## tetragonal Cl$_{2}$Fe$_{2}$O$_{4}$Sr$_{3}$ in I4/mmm, No. 139
PET-OMat-S (machine-learned potential) results
B$_{0}$: 62 GPa

## Y5CoHg4 in P4/mmm
PET-OMat-S (machine-learned potential) results
B$_{0}$: 67 GPa

## Ag7Al in I4/mmm
EAM (force field) results
B$_{0}$: 100 GPa

## cubic NbPt$_{7}$ in Fm-3m, No. 225
GFN1-xTB (tight binding) results
B$_{0}$: 176 GPa

## cubic Cu$_{7}$W in Fm-3m, No. 225
r2SCAN meta-GGA results
B$_{0}$: 177 GPa

## triclinic GaSSe in P-1, No. 2
HSE06+D3 results
remark: doubtful
B$_{0}$: 18 GPa

## tetragonal Pd$_{2}$RuV in P4/mmm, No. 123
DFT (PBEsol) results
B$_{0}$: 253 GPa

## triclinic Hf$_{3}$PtSe$_{8}$ in P1, No. 1, ordered P1 structure
PET-OMAD-S+D3(BJ) (machine-learned potential) results
B$_{0}$: 45 GPa

## trigonal C$_{2}$Mg$_{2}$NbZr$_{3}$ in P-3m1, No. 164, P3m1-type order, 0% pairs of dissimilar atoms
MACE-MPA-0 (machine-learned potential) results
B$_{0}$: 74 GPa

## MoB in I41/amd
r2SCAN meta-GGA results
B$_{0}$: 325 GPa
experiment: bulk modulus = 311 GPa (powder, angle-dispersive X-ray diffraction in a diamond anvil cell)

## tetragonal AlCaIrTi in P-42m, No. 111
PET-OMAD-S (machine-learned potential) results
B$_{0}$: 117 GPa

## rhombohedral C$_{3}$Zn$_{2}$Zr$_{5}$ in R-3m, No. 166
r2SCAN meta-GGA results
B$_{0}$: 126 GPa

## monoclinic cobalt digermanide (CoGe$_{2}$) in C2/m, No. 12
r2SCAN meta-GGA results
B$_{0}$: 137 GPa

## CaIrGaSn in Cmc21
SevenNet-0 (machine-learned potential) results
B$_{0}$: 68 GPa

## cubic AsErNi in F-43m, No. 216
DFT (PBEsol) results
B$_{0}$: 105 GPa

## tetragonal Ca$_{2}$Ge$_{3}$Ir$_{4}$Zn in P-4m2, No. 115
PET-OMAD-S (machine-learned potential) results
B$_{0}$: 141 GPa